Calculated properties

r2SCAN with HSE06 band edges predicts that Na on the Hf site in Na5Hf2F13 [#12] (at the defect's most favorable μ limit) has a formation energy with Fermi level at valence band top (charge 0) of 4.20 eV, a formation energy with Fermi level at valence band top (charge -2) of 10.20 eV and a formation energy with Fermi level at valence band top (charge -3) of 14.40 eV.
r2SCAN with HSE06 band edges gives interstitial Nb in scheelite LuNbO4 [I41/a] (in the growth that favours it most) (remark: further charges may be stable) a formation energy with Fermi level at valence band top (charge +5) of -13.72 eV, a formation energy with Fermi level at valence band top (charge +4) of -10.59 eV, a formation energy with Fermi level at valence band top (charge +3) of -7.26 eV, a formation energy with Fermi level at valence band top (charge +2) of -4.09 eV, a formation energy with Fermi level at valence band top (charge +1) of -0.60 eV and a formation energy with Fermi level at valence band top (charge 0) of 3.61 eV.
HSE06 + spin-orbit coupling gives Ca2Sc2Si2O [I4/mmm] a undoped Seebeck coefficient with scattering by density of states (300 K) of 49 μV/K, a undoped Seebeck coefficient with scattering by density of states (600 K) of 58 μV/K and a undoped Seebeck coefficient with scattering by density of states (900 K) of 53 μV/K.
r2SCAN predicts that the 193Ir Mössbauer spectrum of Mg8Ir [#139] has a quadrupole splitting (Ir) of 1.15 mm/s, a field gradient Vzz (Ir) of 7.46 ×10²¹ V/m² and a field gradient's asymmetry (Ir) of 0.00.
HSE06 predicts that Ag in an interstitial position in Ta2O5 glass (remark: this method missed its lab check; a learned potential made the glass; often inside a band) has a standard deviation over sites of the vertical level above valence band (charge +1 to +2) of 0.15 eV.
r2SCAN predicts that the 193Ir Mössbauer spectrum of MgIn2IrO6 [#146] has a quadrupole splitting (Ir) of -4.86 mm/s, a field gradient Vzz (Ir) of -31.3 ×10²¹ V/m² and a field gradient's asymmetry (Ir) of 0.22.
r2SCAN gives SrIrO3 [#15] a field gradient Vzz (Ir) of 7.19 ×10²¹ V/m² and a field gradient's asymmetry (Ir) of 0.19.
Experimentally, TiFe (Pm-3m) has a formation enthalpy of -45 kJ/mol (at 298 K, by solution calorimetry). r2SCAN gives TiFe [Pm-3m] a formation energy of -0.23 eV/atom.
r2SCAN predicts that Sr2PtAgZn6 [#12] has a field gradient's asymmetry (Ag) of 0.10.
r2SCAN+rVV10 predicts that Hf3Te2 (001) [I4/mmm]/Cu3VSe4 (100) [P-43m] has an interface dipole of -1.16 eV.
r2SCAN predicts that a neutral Mo vacancy in Mg3MoN4 [#31] (molybdenum-rich environment) has a unrelaxed formation energy of 15.16 eV.
r2SCAN with HSE06 band edges gives Nd replacing Ba in BaMg3(CO3)4 [#155] (remark: further charges may be stable; 4f levels left out) a transition level above valence band (+1/-1) of 5.09 eV, a transition level below conduction band (+1/-1) of 1.72 eV, a transition level above valence band (-1/-2) of 5.89 eV, a transition level below conduction band (-1/-2) of 0.92 eV, a transition level above valence band (-2/-3) of 6.25 eV and a transition level below conduction band (-2/-3) of 0.56 eV.
r2SCAN gives CaPdAuSi2 [#119] a field gradient Vzz (Au) of 1.64 ×10²¹ V/m², a field gradient's asymmetry (Au) of 0.00, a quadrupole coupling size (Au) of 21.7 MHz and a highest NQR line (Au) of 10.8 MHz.
r2SCAN predicts that BaAuInGa2 [Imm2] has a field gradient Vzz (Au) of -7.80 ×10²¹ V/m² and a field gradient's asymmetry (Au) of 0.13.
r2SCAN + spin-orbit coupling predicts that Fe2SnBr8 [C2/m] has an orbital moments (spins along [0.11 0 1], Fe) of 0.073 μB and an orbital moments (spins along b, Fe) of 0.071 μB.
r2SCAN+rVV10 with HSE06 band edges gives P4mm PbTiO3(100) on Pm-3m CsPbBr3(110) (remark: this method missed its lab check) a conduction offset (film less substrate) of 0.79 eV.